Compound	Space group	System	Method	Remark	Volume [Å³ per atom]	observed
B2 MnPd	-	(001) plane strained biaxially by -1.2%	DFT (PBEsol)	not the ground state	14	unstrained MnPd (Pm-3m): volume = 15.63 Å³/atom (diffraction)
Sc2AgCu	Cmcm	-	AM05	-	18	-
dibarium stannate	Fddd	-	optB88-vdW	-	20	Ba2SnO4 (I4/mmm): volume = 16.17 Å³/atom (diffraction)
Ag2Ga2SeSTe2	C2	(001) plane strained biaxially by +1%	DFT (PBEsol)	-	26	-
CsCl-type LuPd	-	-	DFT (LDA)	-	19	volume = 19.91 Å³/atom (diffraction)
CdTiSeO6	P312	-	DFT (PBEsol)	-	12	-
Ga2AlAs3	Cmc21	-	DFT (r2SCAN)	-	23	-
AuPdCuSn	I-4m2	-	DFT (LDA)	-	16	-
BaMg3La2	P4/mmm	-4.5% [110] uniaxial strain	PET-OMAD-S (machine-learned potential)	-	32	-
wolframite InTaO4	P2/c	-1% biaxial strain in the (001) plane	DFT (PBEsol)	-	12	unstrained InTaO4 (P2/c): volume = 11.98 Å³/atom (diffraction)
Zn5Se3STe	Cm	(001) plane strained biaxially by +2%	Stillinger-Weber (force field)	-	24	-
indium(III) antimonide	-	-2% [110] uniaxial strain	DFT (PBEsol)	-	34	unstrained InSb (F-43m): volume = 33.85 Å³/atom (diffraction)
BeZn2CdSeTe3	Pm	at 8 GPa	PBEsol+D3	-	23	-
aluminium nitride	-	-	revTPSS	-	11	volume = 10.43 Å³/atom (diffraction)
CaLaNi2Si4	Amm2	+3% biaxial strain in the (100) plane	DFT (r2SCAN)	-	18	-
CaLaSbTe	R3m	-	DFT (r2SCAN)	-	34	-